Calculated properties

rock salt ZrN (Fm-3m); MS2; volume: 12 Å³ per atom; vs experimental value: volume 11.99 Å³/atom (diffraction)
tetragonal Bi8NiZnRh2 (I4/mmm); DFT (r2SCAN); volume: 26 Å³ per atom
tetragonal ZnNi2Co (P4mm); hybrid DFT (HSE06) (remark: doubtful); volume: 12 Å³ per atom
tetragonal RuO2 (P4_2/mnm); DFT-PBEsol; volume: 10 Å³ per atom; vs experimental value: volume 10.45 Å³/atom (diffraction)